We ran SevenNet-l3i5 (machine-learned potential) on tetragonal CdZnGe₂Sb₄ (I4̄) and found that its formation energy per atom is 0.01 eV per atom.

We ran HSE06 hybrid DFT on orthorhombic AlCoRhNi (Pmmm) (remark: doubtful: it relaxed to a cell whose proportions differ from the given one's by over 8%) and found that its formation energy per atom is -0.63 eV per atom.

When BaSr2CaSe4 (Cmmm) is calculated with r2SCAN meta-GGA, the formation energy per atom is -2.35 eV per atom.

When tetragonal LiAgZnSiSe₄ (I4̄) is calculated with HISS+SOC, the calculated Eg^dir is 2.664 eV, the hole conductivity effective mass (directional harmonic mean) is 0.829 m_0, the shear modulus (VRH average) is 20.59 GPa, the Hill-averaged Young's modulus is 54.31 GPa, the elastic constant C11 is 70.15 GPa and the elastic constant C12 is 46.15 GPa.

We ran AM05 on hexagonal chromium disilicide (under biaxial strain of -3% in the (0001) plane, other dimensions fixed) and found that its calculated Eg^dir is 0.676 eV. Measurements on unstrained CrSi2 (P6222) find a smallest direct gap of 0.67 eV (optical absorption).

We ran SCAN on trigonal HfPtS₄ (P3̄m1) ((0001) plane strained biaxially by -1%) and found that its calculated Eg^dir is 1.677 eV.

When monoclinic Sc₃Co₆In₂Ga (C2/m) is calculated with DFT (PBEsol), the min. optical phonon freq. at Γ (imag. as negative) is 92.42 cm⁻¹.

When stannite CZTSe is calculated with r2SCAN meta-GGA, the average volume per atom is 23.1 Å³ per atom. In experiments on it, the volume is 22.93 Å³/atom (diffraction).

We ran HSE06 hybrid DFT on Sc2ZrZn (P4/mmm) (remark: doubtful: it includes the strain energy of another functional's geometry) and found that its formation energy per atom is -0.18 eV per atom.

We ran r2SCAN meta-GGA on tetragonal RuAl₂ (I4/mmm) (under uniaxial strain of -2.25% in the [110] direction) and found that its min. optical phonon freq. at Γ (imag. as negative) is 259.9 cm⁻¹.

When rhombohedral CaCu₄As₂ (R3̄m) ([0001]–[11̄00] shear strain: +4.5%) is calculated with PET-OMAD-S (machine-learned potential), the min. optical phonon freq. at Γ (imag. as negative) is 59.51 cm⁻¹.

When rhombohedral phosphorus trioxide (P₂O₃) (R3m) is calculated with HSE06+D3, the calculated E_gap is 5.44 eV.

When rhombohedral Ca₂Cu₃Si (R3̄m) (using the Ca₂Ir₃Si cell parameters) is calculated with SG4, the DOS within ~0.2 eV of EF is 0.396 states/eV per atom.

When monoclinic Ge₄S₂SeTe (Cm) is calculated with DFT-LDA, the formation energy per atom is -0.25 eV per atom.

When rhombohedral Cd₄BeTe₅ (R3m) is calculated with DFT (PBEsol) (remark: without LO-TO splitting), the ω_max(Γ) is 461 cm⁻¹.

We ran PET-OMat-S (machine-learned potential) on Ir2CuAl (Fm-3m) and found that its min. optical phonon freq. at Γ (imag. as negative) is 120.9 cm⁻¹.

When trigonal CaLaCu₂As₂ (P3̄m1) (using the CaLaPd₂As₂ cell parameters) is calculated with DFT (PBEsol), the calculated E_gap is 0.00 eV.

We ran DFT (PBEsol) on tetragonal TaAu₃ (P4/nmm) and found that its formation energy per atom is -0.03 eV per atom.

When monoclinic KNaCdS₂ (P2/c) is calculated with DSH+SOC, the calculated Eg^dir is 3.943 eV.

When Au2HgSiS3Te (Cm) (+1.5% biaxial strain in the (001) plane) is calculated with DFT (PBEsol), the average volume per atom is 23.7 Å³ per atom.

We ran PET-OMAD-S (machine-learned potential) on rhombohedral ordered Mg₀.₅Zn₀.₅O (R3m) (under biaxial strain of -1.5% in the (0001) plane, other dimensions fixed) and found that its strain energy is 5.310 meV per atom and its mean in-plane normal stress in the tension-positive convention is -4.895 GPa.

When monoclinic GeSi₅ (C2/m) is calculated with optB88-vdW, the calculated Eg^dir is 0.792 eV.

When hexagonal Sr₃BSbO₃ (P6₃/mmc) is calculated with DFT (PBEsol) (remark: without LO-TO splitting), the ω_max(Γ) is 1219 cm⁻¹.

When tetragonal ScAgAu (I4mm) is calculated with AM05, the DOS within ~0.2 eV of EF is 0.368 states/eV per atom and the ⟨vF⟩ is 5.409 10⁵ m/s.

We ran DFT (PBEsol) on monoclinic Li₂AlRhO₄ (P2/m) (remark: without LO-TO splitting) and found that its ω_max(Γ) is 620 cm⁻¹.

When rutile-type ruthenium dioxide ([110]–[001] shear strain: +3.6%) is calculated with DFT (PBEsol), the Drude plasma energy ħω_p averaged over directions is 3.626 eV, the direction-averaged ρλ is 11.83 10⁻¹⁶ Ω m², the strain energy is 4.786 meV per atom and the τ_shear is 4.156 GPa. In experiments on unstrained RuO2 (P42/mnm), the plasma energy is 5.22 eV (Drude term of Drude-Lorentz fit, bulk).

We ran OFR2 on trigonal SrCa₂Se₃ (P3̄m1) and found that its formation energy per atom is -2.16 eV per atom.

When Zn4Hg3S6Se (R3m) (at 1 GPa) is calculated with HSE06 hybrid DFT, the average volume per atom is 22.5 Å³ per atom.

We ran MACE-MPA-0 (machine-learned potential) on monoclinic ordered Sr₀.₂Ca₀.₈S (C2/m) and found that its min. optical phonon freq. at Γ (imag. as negative) is 93.53 cm⁻¹.

We ran MACE-MPA-0 (machine-learned potential) on rhombohedral In₃Au₃AlAs₇ (R3m) and found that its bulk elastic modulus is 58 GPa.

We ran PET-OMat-S (machine-learned potential) on orthorhombic HfZrZnGa (F222) and found that its average volume per atom is 18.4 Å³ per atom.

We ran DFT (PBEsol) on orthorhombic Cs₄Cd₂SnSi (Amm2) (remark: without LO-TO splitting) and found that its ω_max(Γ) is 284 cm⁻¹.